DFT results

Experiment gives BaPtSn3 (I4mm) a = 4.85 Å (single crystal, single-crystal X-ray diffraction). According to r2SCAN, BaPtSn$_{3}$ (space group I4mm) has a lattice constant a of 4.932 Å and a lattice constant c of 11.162 Å.

According to LAK, Lu$_{8}$Te (space group P$\bar{6}$2m) (DFT-r2SCAN optimised crystal structure) has a product ρλ of resistivity and mean free path (constant mean free path, along a) of 49.8 ×10⁻¹⁶ Ω m², a product ρλ of resistivity and mean free path (constant mean free path, along c) of 10.6 ×10⁻¹⁶ Ω m² and a product ρλ of resistivity and mean free path (constant mean free path, from the conductivity's mean over directions) of 22.4 ×10⁻¹⁶ Ω m².

According to PBE0-D3(BJ)//ωB97X-D3(BJ), the gas-phase dissociative ionization e⁻ + BH(NMe2) → BH⁺ + NMe2 + 2 e⁻ (remark: not checked against measurements) has a thermochemical threshold energy at 0 K of 14.42 eV.

At the scalar-relativistic ωB97M-V level, a neutral V atom interacting with a neutral Zn atom in vacuum (lowest state found, referenced to the free atoms) (remark: not checked against measurements) shows an interaction energy (0.25 Å apart) of 7525.4 eV, an interaction energy (0.3 Å apart) of 4861.9 eV, an interaction energy (0.35 Å apart) of 3320.2 eV, an interaction energy (0.4 Å apart) of 2368.4 eV, an interaction energy (0.45 Å apart) of 1661.7 eV and an interaction energy (0.5 Å apart) of 1167.8 eV.

At the HSE06 level, an O vacancy with added NH near the interface of amorphous Al2O3 on amorphous In3GaZn2O8 (0.4 Å into the amorphous In3GaZn2O8 from interface 1) (remark: one site in one model) shows a net spin moment (charge state +3) of 1 μB and a largest Hirshfeld spin of one atom, on N (charge state +3) of 0.55 μB.

According to ωB97M-V//r2SCAN+rVV10, the etch step (*Ge)GeF3 + HF(g) → *GeH + GeF4(g) (HF breaking the last Ge-Ge back bond; once the site has reacted with 2 HF) on Si$_{0.5}$Ge$_{0.5}$(100)-(2×1), with one H on each dimer atom (surface unit cell of 1.22 nm²) (remark: not checked against measurements; one random arrangement of the alloy) has an adsorption energy before reaction (negative if bound) of -0.40 eV, a reaction energy (from the separated reactants to the separated products) of 0.42 eV, a reaction energy (from the separated reactants to the adsorbed products, before desorption) of 0.08 eV and a desorption energy of the gaseous product of 0.35 eV.

At the RPBE on rescaled rev-vdW-DF2 geometries level, a layer of atomic F on the Al-terminated θ-CuAl2(001) surface (F areal density 9.6 atoms nm⁻²) (remark: the same calculation in rev-vdW-DF2 missed its lab check on pure metals; the layer reconstructs the surface, and other reconstructions may be lower) shows a mean adsorption energy per F atom (F taken from gaseous HF minus ½ H2, negative if exothermic) of -1.60 eV.

According to HSE06, the point defect Va$_{\mathrm{P}}$ in InP (charge-state-specific ground-state geometry) has a transition level above valence band (+3/+1) of 0.26 eV, a pressure coefficient of the transition level's height above the valence band (+3/+1) of -114 meV/GPa and a pressure coefficient of the transition level's depth below the conduction band (+3/+1) of 203 meV/GPa.

According to r2SCAN+rVV10//rev-vdW-DF2, the reaction Ru(C6H6)(tmm)(g) + H2(g) → Ru(s) + C6H6(g) + 2 C2H4(g) (tmm: trimethylenemethane) (remark: this method missed its lab check, putting depositions too far uphill) has an electronic reaction energy of -1.12 eV, a reaction free energy with each gas at 1 bar (200 °C) of -1.97 eV, a reaction free energy with each gas at 1 bar (300 °C) of -2.17 eV and a reaction free energy with each gas at 1 bar (400 °C) of -2.36 eV.

According to r2SCAN, an In atom (with a share of the trapped electrons; neighbours O at 2.17, 2.18, 2.23, 2.27 and 2.60 Å; nearest metal Ga at 2.61 Å; 3.3 Å from the defect) at interstitial H (charge -1; as a hydroxyl; nearest metals Ga at 2.3 Å, In at 2.6 Å, In at 2.7 Å, Ga at 2.7 Å and In at 2.9 Å) in a-In–Ga–Zn–O with cation ratio In:Ga:Zn = 2:2:1 (remark: not checked against measurements; a learned potential made the glass; the structure isn't a minimum in HSE06; metals trap two of the electrons, and in HSE06 such forms are almost never as stable as charge +1; without the cell's charged background, about 0.2 eV higher per unit of positive charge; with the core hole its sign may differ) has an initial-state In 1s binding-energy shift (relative to its element's mean in the defect-free film) of -0.06 eV and an initial-state In 1s binding-energy shift (relative to the same atom without the defect) of 0.30 eV.

According to transition-state theory on r2SCAN+rVV10, the reaction O-Hf(C5H5)(NMe2)2* + NH2 → O-Hf(C5H5)(NMe2)(NMeCH2)* + NH3 (hydrogen abstraction by a radical; following O-H* + HfCp(NMe2)3 → O-Hf(C5H5)(NMe2)2* + HNMe2; the grafted Hf is bonded to one O of the surface) on α-cristobalite SiO2(101) with 4.9 single silanols per nm² (1.63 nm² cell) (remark: not checked against measurements; depends on whether the radical takes a hydrogen bond) has a log10 of the rate of crossing the barrier in s⁻¹ (from the gas at 1 Torr, per free site, 100 °C) of 5.0, a log10 of the rate of crossing the barrier in s⁻¹ (from the gas at 1 Torr, per free site, 200 °C) of 4.6, a log10 of the rate of crossing the barrier in s⁻¹ (from the gas at 1 Torr, per free site, 300 °C) of 4.4 and a log10 of the rate of crossing the barrier in s⁻¹ (from the gas at 1 Torr, per free site, 400 °C) of 4.2.

At the HSE06 level, the Al$_{\mathrm{Si}}$-Cr$_{\mathrm{i}}$ associate in Si (charge +1, spin 2, about Cs symmetry, nucleus: Si with 4 Si at 2.33 to 2.41 Å and 1 Cr at 2.55 Å, 2.55 Å from the atom with the most spin) (remark: the isotropic part lacks core polarization) shows an isotropic ²⁹Si hyperfine coupling a of 8.79 MHz and an axial ²⁹Si hyperfine coupling b (A∥ = a + 2b) of 0.68 MHz.

At the HSE06 on r2SCAN geometries level, an In atom (bonded to 5 O; 2.52 Å from the defect) at interstitial H (charge -1; as a hydroxyl; nearest metals In at 2.5 Å, In at 2.7 Å, Ga at 2.9 Å, In at 3.0 Å and Ga at 3.0 Å) in underdense amorphous InGaZnO$_{4}$ of density 5.53 g/cm³ (remark: such values missed their lab check, which had only other elements; a learned potential made the glass; it may ionize in a larger cell; metals trap two of the electrons, and in HSE06 such forms are almost never as stable as charge +1; the sign means little, as η is near 1) shows a quadrupole coupling C_Q of ¹¹⁵In of -228 MHz.

According to r2SCAN+rVV10, CF2 adsorbed on a free monolayer of h-BN (coverage 0.74 per nm², intact) has a net Bader charge on the adsorbate of -0.03 e and a vacuum level shift on adsorption of 0.04 eV.

At the ωB97M-V/SMD//B3LYP-D4 with 12 explicit outer waters plus a DLPNO-CCSD(T) correction found without them level, the formation of [Pd(C$_{2}$H$_{3}$O$_{2}$)(H$_{2}$O)$_{3}$]⁺ from [Pd(H$_{2}$O)$_{4}$]²⁺ and C$_{2}$H$_{3}$O$_{2}$⁻ with release of H$_{2}$O in aqueous solution (ligand, in any protonation state: acetate) (remark: the same calculation in ωB97M-V/SMD missed its lab check; the method's mean absolute error on like measurements is 2.3 log units; a structure keeps a stray imaginary mode) shows a log10 of the binding constant at 25 °C of 7.2.

According to LAK on r2SCAN geometries, 3C-SiC (F-43m) with Bi on 3.12% of the Si sites (1.5×10²¹ cm⁻³) (periodic array of neutral dopants, at the undoped r2SCAN lattice, no spin-orbit coupling) (remark: the same calculation in HSE06 missed its lab check) has a Fermi level above the valence band edge of 2.714 eV, an optical effective mass of the electrons of 0.384 m_e and a unscreened plasma energy of 2.33 eV.

At the ωB97M-V//ωB97X-D3(BJ) level, gaseous AlH(OH2) (name: aquahydridoaluminium) shows a Al 3p share of the extra electron's orbital in the fragmented anion of 97 % and a root-mean-square radius of the extra electron's orbital in the fragmented anion of 2.8 Å.

At the LAK on r2SCAN+rVV10 geometries level, 2H-WS$_{2}$ (P63/mmc) with a substitutional N_S density of 5.7×10²⁰ cm⁻³ (1.56% of the S sublattice) (bulk layered compound, periodic impurities in the neutral charge state, lattice vectors from r2SCAN+rVV10 before doping, SOC off) (remark: the same calculation in HSE06 missed its lab check) shows a theoretical change in the band gap on doping (between the host-like band edges) of -0.092 eV.

According to a mean-field microkinetic model on optB88-vdW//rev-vdW-DF2 (worse than guessing on published processes), the thermal ALD cycle Rh(acac)(CO)$_{2}$ / purge / H$_{2}$ / purge for Rh on Rh(211) (doses: 10 Pa for 2 s then 100 Pa for 10 s, with 5 s purges, acac: acetylacetonate) (remark: this model missed its lab check; every site acts as a step edge in the model; the precursor already loosens a ligand as it lands; the model has no sink for the precursor's carbon, so any that stays limits growth; saturation is unsure, as dense layers rebuild the surface; self-limited growth) has a net Rh growth per cycle (200 °C) of 3.7 atoms/nm², a net Rh growth per cycle (300 °C) of 3.8 atoms/nm² and a net Rh growth per cycle (400 °C) of 4.2 atoms/nm².

At the r2SCAN+rVV10 level, wurtzite AlN alloyed with Zn and Ta at 8.33% and 4.17% of the cation sites, respectively (fully relaxed, single Al$_{42}$Zn$_{4}$Ta$_{2}$N$_{48}$ SQS) (remark: this method missed its lab check) shows an electromechanical coupling kt² of 7.6 %.

At the optB88-vdW//rev-vdW-DF2 level, PF$_{2}$_ads → PF_ads + F_ads on silicon-terminated NiSi$_{2}$(111) (remark: the same calculation in rev-vdW-DF2 missed its lab check) shows an activation barrier from the adsorbed reactant of 0.70 eV.

According to HSE06 on r2SCAN geometries, a Ga atom (bonded to 4 O at 1.81 to 1.92 Å) in amorphous In-Ga-O with In:Ga = 1:1 (quenched sample no. 4, free of defects) (remark: such values missed their lab check; a learned potential made the glass) has a quadrupole coupling C_Q of ⁷¹Ga of 22.2 MHz.

According to HSE06 on r2SCAN geometries, an extra Ga atom in phosphosilicate glass with one P to eight Si (charge state q = +1, electron chemical potential at midgap, average over the cells' most stable sites) (remark: not checked against measurements; the glass is a bond-switching model) has a solution energy (against a free Ga atom) of -2.29 eV.

According to detailed balance with unit sticking on optB88-vdW//rev-vdW-DF2, BH$_{2}$Cl_ads on copper (111) (remark: the same calculation in rev-vdW-DF2 missed its lab check on binding energies) has a log10 of the desorption rate constant in s⁻¹ (200 °C) of 7.3, a log10 of the desorption rate constant in s⁻¹ (300 °C) of 8.9 and a log10 of the desorption rate constant in s⁻¹ (400 °C) of 10.0.

At the HISS + transition-state theory with a kT/h prefactor level, a Si dangling bond, Si_3 backbonds, near the SiO$_{2}$/Si$_{0.75}$Ge$_{0.25}$(001) interface with Si$_{0.75}$Ge$_{0.25}$ pseudomorphic to Si (0.8 Å into the Si0.75Ge0.25 from interface 2, total charge 0, reaction: Si-H → bare Si + H in a nearby bond) (remark: one path at one site in one model; more than one step, with one saddle converged; the same calculation in HSE06 missed its lab check) shows a log10 of the zero-point-corrected forward rate per second (at 125 °C) of -20.9 and a log10 of the zero-point-corrected forward rate per second (at 400 °C) of -6.9.

At the RPBE level, LiTaO$_{3}$ (space group R3c) (LiNbO$_{3}$-type phase, uniaxially strained normal to (11$\bar{2}$0), no Poisson relaxation) shows a true tensile stress (at 1.2% tensile strain) of 2.26 GPa, a true tensile stress (at 3% tensile strain) of 5.17 GPa, a true tensile stress (at 4.5% tensile strain) of 6.83 GPa, a true tensile stress (at 6% tensile strain) of 7.42 GPa, a true tensile stress (at 6.8% tensile strain) of 7.49 GPa and a true tensile stress (at 7.5% tensile strain) of 7.38 GPa.

At the HSE06 level, the Mg$_{\mathrm{Ti}}$-H$_{\mathrm{i}}$ associate in anatase (TiO$_{2}$) (charge-state-specific ground-state geometry) (remark: not checked against measurements) shows a relaxation volume (charge -1, Fermi level at the valence band top) of 5.3 Å³, a relaxation volume (charge -1, Fermi level at the conduction band bottom) of 5.5 Å³, a slope of the formation energy with tensile biaxial strain in the (001) plane (charge -1, Fermi level at the valence band top) of -161 meV/%, a slope of the formation energy with tensile strain under uniaxial stress along [100] (charge -1, Fermi level at the valence band top, minimum over orientations) of -92 meV/% and a slope of the formation energy with tensile strain under uniaxial stress along [100] (charge -1, Fermi level at the valence band top, maximum over orientations) of -36 meV/%.

According to r2SCAN, polar orthorhombic (Pca21) ZrO$_{2}$ with Sc on 3.12% of the cation sites and V on 3.12% of the cation sites (fully relaxed, single Zr$_{30}$ScVO$_{64}$ SQS) has a mean static permittivity (at fixed strain) of 28.2, a static permittivity along the long axis a (at fixed strain) of 23.3, a static permittivity along b (at fixed strain) of 30.5 and a static permittivity along the polar axis c (at fixed strain) of 30.6.

According to harmonic transition-state theory on rev-vdW-DF2, the elementary step SiH$_{3}$F* + * → SiH$_{2}$F* + H* on W(110) (remark: this method missed its lab check on barriers; it probably has a faster way to split) has a log10 of the forward rate constant in s⁻¹ (200 °C) of 12.8, a log10 of the forward rate constant in s⁻¹ (300 °C) of 12.8, a log10 of the forward rate constant in s⁻¹ (400 °C) of 12.8, a log10 of the backward rate constant in s⁻¹ (300 °C, per site at unit coverages) of 9.7 and a log10 of the reaction probability per collision from the gas (300 °C) of 0.0.

At the CCSD(T)//ωB97X-D3(BJ) level, gaseous Zn(NEt2) (name: (diethylamido)zinc) (remark: not checked against measurements) shows a vertical ionization energy of 7.42 eV, a vertical electron affinity of 1.07 eV, an adiabatic electron affinity of 1.34 eV and an anion vertical detachment energy of 1.71 eV.

According to HSE06 on r2SCAN geometries, an O atom (bonded to 3 In; to 3 In and 1 Zn without the defect; 3.06 Å from the defect) at interstitial H (charge +1; as a hydroxyl; nearest metals In at 2.6 Å, In at 2.6 Å, In at 3.0 Å, In at 3.1 Å and In at 3.2 Å) in a-In–Ga–Zn–O with cation ratio In:Ga:Zn = 10:1:1 (remark: such values missed their lab check; a learned potential made the glass; includes a lasting rearrangement of the glass) has a quadrupole coupling C_Q of ¹⁷O of 3.06 MHz.

At the r2SCAN+rVV10 level, an isolated slab with 4 metal-atom layers built from bulk P21/c HfO$_{2}$ in the (001) orientation (with 2 adsorbed H$_{2}$O per face in a 26 Å² surface unit cell) (remark: not checked against measurements) shows a mean cation Bader charge in cation layer 1 (counted from the surface, mean of both faces) of 2.65 e and a mean cation Bader charge in cation layer 2 (counted from the surface, mean of both faces) of 2.65 e.